Task: estimate the LAK result for HfRuRhIn (P4/nmm) (remark: doubtful).
Answer: electronic DOS in a window of about ±0.4 eV centered on the Fermi energy 0.193 states/eV per atom

Q: What does DFT (r2SCAN) give for HfAg3NaS4 (P-43m)?
A: The bulk modulus B is 35 GPa.

Q: What does rVV10 give for germane (I-43m) (external pressure of 1 GPa) (remark: doubtful: two programs disagree under rVV10)?
A: The electron effective mass is 0.84 m_e.

Q: What does DFT (r2SCAN) give for Al2Ir3Mn (P-3m1) (parallel spin configuration)?
A: The magnetization M is 0.72 Bohr magnetons per atom.

Task: estimate the DFT (PBEsol) result for Nb3SrBa2O9 (Cmmm).
Answer: cell volume per atom 13.3 Å3/atom

Q: What does DFT (PBEsol) give for Ni4CoSi10 (C2/m)?
A: The cell volume per atom is 12.8 Å3/atom.

Q: What does rVV10 give for C7H9NO2S (P1) (biaxially strained by +0.75% in the (100) plane) (remark: doubtful: the cell isn't fully relaxed)?
A: The cell volume per atom is 9.6 Å3/atom.
In experiments on unstrained C7H9NO2S (P1), the volume is 10.14 Å³/atom (295 K, diffraction).

Q: What does DFT (LDA) give for Co4MnTi (F-43m) (biaxially strained by +3% in the (001) plane)?
A: The E_strained − E_unstrained is 17.98 meV per atom and the half-trace of the in-plane stress tensor (compression negative) is 8.810 GPa.

Task: estimate the DFT (r2SCAN) result for Au3PO6 (Cmmm) (remark: doubtful).
Answer: electronic DOS in a window of about ±0.2 eV centered on the Fermi energy 0.261 states/eV per atom

Q: What does r2SCAN+rVV10 give for Au6PdCoMn (Cm)?
A: The electronic DOS in a window of about ±0.2 eV centered on the Fermi energy is 0.320 states/eV per atom, the DOS spin polarization near EF is -14.93 % and the maximum local spin moment is 4.375 μB.

Q: What does PET-OMat-S (machine-learned potential) give for CuNiCo4 (P3m1)?
A: The GH is 81.65 GPa, the Young's modulus (Voigt–Reuss–Hill average) is 211.9 GPa, the elastic tensor component C11 is 302.5 GPa, the elastic tensor component C12 is 135.2 GPa, the elastic tensor component C13 is 91.39 GPa and the elastic tensor component C33 is 327.1 GPa.

Task: estimate the CHGNet 0.3.0+D3(BJ) (machine-learned potential) result for C6H10N2O4 (Ibam) (external pressure of 3 GPa).
Answer: lowest zone-centre optic mode frequency (negative when imaginary) 22.69 cm⁻¹